r²SCAN+rVV10 run on triclinic InY₃O (space group P-1) finished: formation energy = -1.54 eV per atom
r²SCAN+U run on tetragonal VMg₆CaO₈ (space group P4/mmm) finished: electron effective mass = 0.37 electron masses
r²SCAN+U run on monoclinic GaCuNaF₆ (space group C2/c) finished: mean Bader charge (Na) = 0.92 e, mean Bader charge (Cu) = 1.45 e, mean Bader charge (Ga) = 2.19 e, mean Bader charge (F) = -0.76 e
r²SCAN+U run on triclinic TiFeBi₂O₆ (space group P1) finished: elastic constant (C45) = -5.4 GPa, elastic constant (C46) = -6.9 GPa, elastic constant (C56) = -16.3 GPa
r²SCAN run on tetragonal GaBa₃O₅ (space group I4/mcm) finished: plasma frequency = 1.30 eV, rms Fermi velocity = 1.35 ×10⁵ m/s, resistivity times mean free path = 44.5 ×10⁻¹⁶ Ω m², lowest plasma frequency = 0.80 eV, highest plasma frequency = 1.49 eV, resistivity times mean free path along best axis = 36.9 ×10⁻¹⁶ Ω m²
HSE06 run on cubic UK₂SbO₆ (space group Fm-3m) finished: calculated band gap = 3.57 eV
r²SCAN run on monoclinic Cu₄NaF₈ (space group C2/m) finished: nearest neighbours (Cu–F) = 1.95 Å, nearest neighbours (Na–F) = 2.34 Å
r²SCAN run on orthorhombic ZrMnZnS₄ (space group Imma) finished: states at the Fermi level = 0.062 per eV per atom
r²SCAN+rVV10 run on monoclinic C₉H₁₆O₅ (space group P2₁) finished: electron effective mass = 2.10 electron masses
r²SCAN run on WCo2B4 (space group Immm) finished: field gradient Vzz (W) = 7.60 ×10²¹ V/m², field gradient's asymmetry (W) = 0.46, field gradient Vzz (Co) = 2.03 ×10²¹ V/m², field gradient's asymmetry (Co) = 0.44, quadrupole coupling size (Co) = 20.7 MHz, highest NQR line (Co) = 4.34 MHz
r²SCAN+rVV10 run on orthorhombic AgSr₂As (space group Amm2) finished: states at the Fermi level = 0.080 per eV per atom
r²SCAN run on tetragonal AgPt₆Mn (space group P4/mmm) finished: electrons per atom (filled shells, Mn 3d) = 5.5, band centre from the Fermi level (filled shells, Mn 3d) = -2.93 eV, electrons per atom (filled shells, Pt 5d) = 9.0, band centre from the Fermi level (filled shells, Pt 5d) = -3.27 eV, electrons per atom (filled shells, Ag 4d) = 9.8, band centre from the Fermi level (filled shells, Ag 4d) = -4.52 eV
r²SCAN+rVV10 run on trigonal Ca₂BaP₂ (space group P-3m1) finished: bulk modulus = 44 GPa
r²SCAN+rVV10 run on monoclinic ThLi₂Rb₂Te₄ (space group C2/m) finished: field gradient Vzz (Rb) = -1.24 ×10²¹ V/m², field gradient's asymmetry (Rb) = 0.08, quadrupole coupling size (Rb) = 4.02 MHz, highest NQR line (Rb) = 2.01 MHz, field gradient Vzz (Li) = -0.029 ×10²¹ V/m², field gradient's asymmetry (Li) = 0.54
HSE06 run on trigonal NbSrAsO₆ (space group P312) finished: calculated band gap = 4.01 eV
r²SCAN run on orthorhombic Th₂O₉P₂ (space group Cmce) finished: mean Bader basin volume (Th) = 18.3 Å³, mean Bader basin volume (P) = 2.8 Å³, mean Bader basin volume (O) = 17.7 Å³
r²SCAN run on monoclinic AuPtBa₂ (space group P2₁/m) finished: calculated band gap = 0.00 eV
r²SCAN run on orthorhombic Y₃Ge₂Se (space group Immm) finished: absorption of a small sphere in water (400 to 700 nm) = 19 μm²/μm³, absorption of a small sphere in water (700 to 1350 nm) = 12 μm²/μm³
r²SCAN+rVV10 shifted to the HSE06 gap run on monoclinic UNaK₂Te₄ (space group P2/m) finished: refractive index at long wavelengths = 2.68, electronic permittivity = 7.16, refractive index at 589 nm = 2.62, birefringence at long wavelengths = 0.446, birefringence at 589 nm = 0.711, onset of direct absorption at 1 per μm = 1.08 eV
r²SCAN shifted to the HSE06 gap run on BaVO3Cl (space group Pnma) finished: refractive index at 589 nm (along a) = 1.98, refractive index at 589 nm (along b) = 2.12, refractive index at 589 nm (along c) = 2.03
r²SCAN run on orthorhombic OsUCsO₆ (space group Imma) finished: electron mass (along c) = 1.7 m_e, electron mass (along a) = 3.2 m_e, electron mass (along b) = 6.1 m_e
r²SCAN run on Tl2GaNp3O12 (space group C2/m) finished: volume = 17.2 Å³ per atom
r²SCAN+rVV10 run on monoclinic TlIBr₄ (space group C2/c) finished: hole density of states mass = 4.9 m_e, effective density of valence states at 300 K = 2.7e+20 per cm³, distance to the next valence band = 0.04 eV
r²SCAN run on orthorhombic InZnAu₅ (space group Cmcm) finished: volume = 18.1 Å³ per atom
r²SCAN run on monoclinic NiSc₅ (space group C2/m) (remark: metallic, and in good metals electrons carry most of the heat) finished: bulk over shear modulus = 1.77, longitudinal sound speed = 5.58 km/s, transverse sound speed = 3.17 km/s, mean sound speed = 3.52 km/s, Debye temperature = 375 K, minimum lattice thermal conductivity = 0.85 W/(m K)
r²SCAN run on orthorhombic Au₃PtNb₁₂ (space group Pmmm) finished: colour CIELAB (L*) = 84, colour CIELAB (a*) = -1, colour CIELAB (b*) = 0.00, colour CIELAB (C*) = 1
r²SCAN run on Sc3NiPd2Ga3 (space group P-62m) finished: electrons per atom (filled shells, Ga 4s) = 1.2, band centre from the Fermi level (filled shells, Ga 4s) = -6.47 eV, electrons per atom (filled shells, Ga 4p) = 2.5, band centre from the Fermi level (filled shells, Ga 4p) = -2.66 eV
r²SCAN+rVV10 run on Cs2Hg3S4 (space group Ibam) finished: volume = 29.0 Å³ per atom; vs experiment: volume 29.19 Å³/atom (293 K, diffraction)
r²SCAN run on KV2IO8 (space group C2/m) finished: formation energy = -1.79 eV per atom
HSE06 run on triclinic HgLaNa₂F₈ (space group P-1) finished: calculated least direct gap = 2.33 eV, calculated band gap with spin-orbit coupling = 2.06 eV
r²SCAN run on Ni6IrPt (space group P4/mmm) finished: colour CIELAB (L*) = 87, colour CIELAB (a*) = 0.00, colour CIELAB (b*) = 0.00, colour CIELAB (C*) = 1
r²SCAN run on orthorhombic IrLa₅Ge₂ (space group Pbam) finished: formation energy = -0.85 eV per atom